DFT results

## hexagonal zirconium(II) oxide
GGA-PBE results
average volume per atom: 13.0 Å³ per atom
measured: ZrO (Fm-3m): volume 12.33 Å³/atom (diffraction)

## ordered Ge0.5Si2.5N4 in Pm, no. 6, neutral point defect N_{i}, relative to the pure elements, supercell of 28 atoms
GGA-PBE results
E_f: 5.14 eV

## ordered Hg0.125Zn0.875S in Pm, no. 6
Stillinger-Weber (force field) results
average volume per atom: 20.5 Å³ per atom

## AuBe5-type ZrNi5 in F-43m, Au substituting for Ni (16-fold site), 1 in 20
GGA-PBEsol results
lattice constant a: 6.641 Å
⟨d⟩ from the doped site to its 16 NNs: 2.814 Å
relative change in volume per atom: 1.605 %

## w-boron nitride, neutral point defect Li_{i}, 36-atom supercell at +1.5% equibiaxial strain parallel to (0001), B-rich growth conditions
SCAN results
remark: doubtful: it includes the strain energy of another functional's geometry
E_f: 7.93 eV

## rock-salt SnP in Fm-3m
GGA-PBE results
lattice constant a: 5.593 Å
density: 5.684 g cm⁻³
mean NN distance: 2.796 Å
avg. distance from P to its 6 NNs: 2.796 Å
measured: a = 5.536 Å (NaCl type), density 5.86 g/cm³ (NaCl type, high-pressure phase quenched to ambient, powder X-ray diffraction)

## Ta2V3Mn in R-3m, no. 166, neutral point defect Va_{V}, 24-site supercell
GGA-PBEsol results
density of states within about 0.4 eV of the Fermi energy: 0.856 states/eV per atom

## 2H-WSSe in P6_3mc, no. 186, sheet, 2 layers thick
PBE+D3(BJ) results
cleavage energy: 0.64 J m⁻²